{"formula": "NbCo2Pb", "sg": "Fm-3m", "xc": "r2SCAN meta-GGA", "average volume per atom [Å^3/atom]": 15}
{"formula": "monoclinic ordered BaSn0.75Ge2.25", "sg": "Cm", "case": "uniaxial strain ∥ [001]: +1.6%", "xc": "PET-OMat-S (machine-learned potential)", "average volume per atom [Å^3/atom]": 27}
{"formula": "Ga5N2P2Sb", "sg": "I-4m2", "xc": "PET-OMat-S (machine-learned potential)", "average volume per atom [Å^3/atom]": 18}
{"formula": "tetragonal V5Se4", "sg": "I4/m", "xc": "PET-OMat-S (machine-learned potential)", "average volume per atom [Å^3/atom]": 16}
{"formula": "monoclinic ordered Sn2.5Si0.5Pb2", "sg": "Cm", "xc": "SevenNet-0 (machine-learned potential)", "average volume per atom [Å^3/atom]": 38}
{"formula": "tetragonal Ru4FeAl3", "sg": "P4/mmm", "case": "uniaxial strain ∥ [001]: -2.25%", "xc": "PET-OMat-S (machine-learned potential)", "average volume per atom [Å^3/atom]": 13}
{"formula": "PtAg", "sg": "Pmmn", "xc": "r2SCAN meta-GGA", "average volume per atom [Å^3/atom]": 16}
{"formula": "rhombohedral NaSn2As2", "sg": "R-3m", "case": "uniaxial strain ∥ [1-100]: +0.75%", "xc": "PET-MAD-S 1.6 (machine-learned potential)", "average volume per atom [Å^3/atom]": 26, "experiment": "unstrained NaSn2As2 (R-3m): volume 25.55 Å³/atom (diffraction)"}